Calculated properties

Compound & Space group & Case & experiment & Theory & Remark & Result \\
\hline
ErVO4 & I41/amd & - & bulk modulus 136 GPa (from Brillouin-scattering elastic constants) & vdW-DF2 & - & bulk modulus 129 GPa \\
blythite (Mn5Si3O12) & - & - & volume 10.40 Å³/atom (diffraction) & AM05 & - & volume 10.2 Å³ per atom \\
orthorhombic perovskite AgNbO3 & Pbcm & - & volume 12.15 Å³/atom (292 K, diffraction) & PBE0 & - & volume 12.2 Å³ per atom \\
NaAl11O17 & P63/mmc & - & a = 5.59, c = 22.53 Å (beta alumina, nominal formula, Na-rich in practice) & RPBE & - & lattice constant a 5.693 Å; lattice constant c 22.967 Å \\
cubic BaTiO3 & Pm-3m & - & volume 12.86 Å³/atom (diffraction) & DFT-r2SCAN & - & volume 12.7 Å³ per atom \\
LiNb3O8 & P21/c & - & volume 11.39 Å³/atom (diffraction) & PBE+D3 & - & volume 11.5 Å³ per atom \\
CuB2O4 & I-42d & - & volume 8.90 Å³/atom (diffraction) & PBE+D3 & - & volume 9.0 Å³ per atom \\
hexagonal TaSi2 & - & - & volume 14.47 Å³/atom (diffraction) & revPBE & - & volume 14.8 Å³ per atom \\
CrC6O6 & Pnma & - & a = 11.474, b = 10.894, c = 6.189 Å (11 K, diffraction, on the paper's own axes) & HSEsol & - & lattice constant a 12.322 Å; lattice constant b 11.382 Å; lattice constant c 6.572 Å \\
RbBa2P5O15 & Pc & on the r2SCAN structure & - & HSE06 with spin-orbit coupling & - & calculated band gap 7.14 eV \\
daubréelite (FeCr2S4) & - & - & Debye temperature 250 K (cubic spinel, Moessbauer Debye temperature, Moessbauer spectroscopy) & RPBE & - & longitudinal speed of sound 5.81 km/s; transverse speed of sound 3.21 km/s; Debye temperature 406 K \\
beta-pyrochlore CsOs2O6 & - & - & a = 10.149 Å (β-pyrochlore) & MS2 & - & lattice constant a 10.150 Å \\
YB6 & Pm-3m & - & a = 4.07 Å (D2_1 (CaB6 type)) & r²SCAN+D3 & - & lattice constant a 4.075 Å \\
monoclinic NiWO4 & - & - & - & PBE+U & of the electrons alone, at long wavelengths & refractive index 2.28; birefringence 0.152 \\
MnAl2O4 spinel & Fd-3m & - & bulk modulus 200 GPa (single crystal, Brillouin scattering) & RPBE & - & bulk modulus 169 GPa \\
gamma-CuI & F-43m & - & band gap 2.95 eV (sphalerite, 298 K, direct) & LAK & - & calculated band gap 1.61 eV \\
C15 ZrFe2 & - & - & volume 14.83 Å³/atom (diffraction) & PBE0 & - & volume 15.7 Å³ per atom \\
Pb2NbO2(SeO3)2Cl & P2_1 & - & - & DFT-r2SCAN & - & calculated least direct gap 2.87 eV \\
calcite CaCO3 & R-3c & - & a = 4.99, c = 17 Å (calcite) & DFT-PBE & - & lattice constant a 5.043 Å; lattice constant c 17.259 Å \\
FeGe(OH)6 & P1 & - & - & DFT-r2SCAN & - & volume 7.5 Å³ per atom \\
CaAl4O7 & C2/c & - & - & r²SCAN0 & - & calculated least direct gap 7.02 eV \\
RbPb2Br5 & I4/mcm & - & volume 32.05 Å³/atom (diffraction) & DFT-PBEsol & - & volume 31.7 Å³ per atom \\
rock salt CsF & - & - & a = 6.02 Å (293 K) & HSEsol & - & lattice constant a 5.944 Å \\
KAl3(SO4)2(OH)6 & R-3m & - & - & RPBE & - & longitudinal speed of sound 5.57 km/s; transverse speed of sound 3.54 km/s; Debye temperature 495 K \\